At the hybrid DFT (HSE06) level, BaO (F-43m) shows a volume of 25.8 Å³/atom.

According to MACE-MPA-0 (machine-learned potential), CaTl3 (Pm-3m) has a volume of 29.0 Å³/atom. When it is measured, the volume is 27.54 Å³/atom (diffraction).

According to optB88-vdW, CsRbAu<sub>2</sub>O<sub>2</sub> (Immm, #71) has a volume of 24.9 Å³/atom.

At the DFT (r2SCAN) level, Cu<sub>2</sub>Hg<sub>4</sub>Al<sub>2</sub>TeSe<sub>7</sub> (Pm, #6) shows a volume of 26.0 Å³/atom.

According to DFT (PBEsol), W<sub>3</sub>Mo<sub>2</sub>Ge<sub>2</sub>Si<sub>8</sub> (C2/m, #12) has a volume of 13.6 Å³/atom.

According to DFT (PBEsol), Cd<sub>2</sub>Hg<sub>2</sub>SSe<sub>3</sub> (P3m1, #156) has a volume of 27.6 Å³/atom.

According to DFT (PBEsol), NiAg<sub>6</sub>Zn (P4/mmm, #123) has a volume of 15.5 Å³/atom.

According to DFT (r2SCAN), AlGaSbAs (Cmmm, #65) has a volume of 27.3 Å³/atom.

At the MACE-MPA-0 (machine-learned potential) level, TiCo5Al4 (P4/mmm) shows a volume of 11.9 Å³/atom.

According to MACE-MPA-0 (machine-learned potential), ZrNbIr10 (C2/m) has a volume of 15.1 Å³/atom.

According to DFT (r2SCAN), Ga<sub>2</sub>AlAsTe<sub>2</sub>S (Cm, #8) has a volume of 27.1 Å³/atom.

According to DFT (PBEsol), lead sulfide (P6<sub>3</sub>/mmc, #194) has a volume of 25.9 Å³/atom. In the lab, PbS (Fm-3m) shows a volume of 25.91 Å³/atom (150 K, diffraction).